Computed values

formula & space group & system & theory & remark & result & experimental value \\
\hline
chalcopyrite MgSiAs2 & I-42d & +2.25% shear strain between [100] and [001] & MACE-MPA-0 (machine-learned potential) & - & strain energy 1.432 meV/atom; τ$_{shear}$ 0.848 GPa & - \\
Y$_3$PSb$_2$ & P$\bar{3}$m1 & - & DFT (r2SCAN) & - & average volume per atom 27.4 Å³/atom & - \\
Ru$_4$Rh$_2$NiAl$_7$ & C2/m & at p = 9 GPa & DFT (PBEsol) & - & average volume per atom 12.4 Å³/atom & - \\
CdCN2 & R-3m & +2.4% shear strain between [11-20] and [0001] & hybrid DFT (HSE06) & - & calculated band-gap energy 3.58 eV & - \\
NbMoTi$_2$O$_8$ & C222 & (001) in-plane biaxial strain of -4.5% & DFT (r2SCAN) & - & average volume per atom 11.8 Å³/atom & - \\
Co3Al & P4/mmm & - & hybrid DFT (HSE06) & doubtful: it includes the strain energy of another functional's geometry & formation energy -0.39 eV/atom & - \\
ZrMo$_2$CrN$_4$ & P3m1 & - & MACE-MPA-0 (machine-learned potential) & - & stiffness matrix element C44 137.3 GPa; polycrystalline Poisson's ratio ν (Hill average) 0.301; polycrystalline longitudinal elastic wave velocity v$_l$ 7.759 km/s; shear sound speed (polycrystalline) 4.139 km/s; Debye characteristic temperature from elastic data 632.7 K & - \\
C$_{20}$H$_{12}$Cl$_2$N$_4$O$_4$ & Cc & - & r²SCAN+D3(BJ) & - & formation energy -0.18 eV/atom & - \\
Sc$_2$AgGa$_2$ & P4/mbm & - & optB88-vdW & doubtful: it includes the strain energy of another functional's geometry & formation energy -0.52 eV/atom & - \\
fluorite-type lanthanum dihydride & - & - & rSCAN & - & near-Fermi-level density of states (DOS, window half-width ≈ 0.2 eV) 0.304 states/eV per atom; Fermi velocity averaged over the Fermi surface 5.334 10⁵ m/s & - \\
Cd$_2$HgSe$_2$Te & P3m1 & - & hybrid DFT (HSE06) & - & calculated band-gap energy 0.42 eV & - \\
C2H6S2 & P212121 & - & HSE06+D3(BJ) & - & average electron effective mass 1.60 m_e & - \\
orthorhombic bismuth(III) selenide & - & (001) in-plane biaxial strain of +0.75% & DFT (r2SCAN) & - & harmonic average of the effective mass of holes over crystal directions 0.546 m_e; strain energy 0.454 meV/atom; half-trace of the in-plane stress tensor (compression negative) 0.354 GPa & unstrained Bi2Se3 (R-3m): hole mass = 0.12 m_e \\
Rb2SBr4 & I4/mmm & +1.5% shear strain between [100] and [001] & hybrid DFT (HSE06) & - & mean NN distance 2.801 Å; shortest bond length from Rb to its first coordination sphere 3.559 Å; longest Rb bond length in the first coordination shell 3.596 Å & - \\
PtCu$_3$ & P4/nmm & - & EAM (force field) & - & average volume per atom 12.6 Å³/atom & - \\
MnGe (manganese monogermanide) & P2$_1$3 & (111) in-plane biaxial strain of +2% & DFT (r2SCAN) & - & calculated band-gap energy 0.00 eV & unstrained MnGe (P213): band gap = 0 eV (a metal, no gap) \\